Computed values

SevenNet-l3i5 (machine-learned potential) predicts that Ti₂WVO₈ (Cmmm) (remark: not the ground state) has a lowest optical phonon frequency at Γ (imaginary shown as negative) of -94.77 1/cm.

PET-MAD-S 1.6 (machine-learned potential) gives rock-salt HfC (Fm-3m) (-1% uniaxial strain along [001]) an energy relative to the unstrained structure of 1.825 meV per atom and a uniaxial stress (+ tensile, − compressive) of -4.829 GPa.

r2SCAN+D3(BJ) gives Ca₂P (R3̄m) (biaxially strained by -1% in the (0001) plane) a mean atomic volume of 33.7 Å3/atom.

PBE+D3(BJ) gives chromic anhydride (Ama2) (+1.5% axial strain along [001] at fixed cross-section) a lowest optical phonon frequency at Γ (imaginary shown as negative) of 69.33 1/cm, a one-third of the trace of the high-frequency dielectric tensor of 4.111 and a mean long-wavelength refractive index of 2.027. As measured, CrO3 (Ama2) has a refractive index of 1.874 (film, at 564 nm).

r2SCAN meta-GGA predicts that CuSnO2 (P4/nmm) has a DOS near EF (about ±0.2 eV) of 0.356 states/eV per atom.

WC gives Li₂Ag (P6/mmm) (cell parameters taken from Li₂Pd) a DOS near EF (about ±0.2 eV) of 0.330 states/eV per atom and a mean carrier speed at the Fermi energy of 7.570 10⁵ m/s.

DFT (PBEsol) gives AlBP₂ (P3m1) (cell parameters taken from GaBP₂) (remark: without LO-TO splitting) an ω_max(Γ) of 713 1/cm.

GFN1-xTB (tight binding) predicts that W₂Mo₂SeS₇ (Cm) has an electron effective mass m* of 0.85 m_e.

DFT (PBE) predicts that monostrontium ruthenate (I4/mcm) has a mean atomic volume of 12.4 Å3/atom. As measured, SrRuO3 (Pnma) has a volume of 12.08 Å³/atom (diffraction).

DFT (PBEsol) gives wurtzite carborundum a C33 of 542.7 GPa and a C44 of 148.6 GPa.

DFT (PBE) gives HfSnSiGeO₈ (I4̄m2) (remark: doubtful: it includes the strain energy of another functional's geometry) a ΔEf of -2.26 eV/atom.

PBE0 gives CuAgCl₂ (P4̄m2) a computed band gap Eg of 2.79 eV.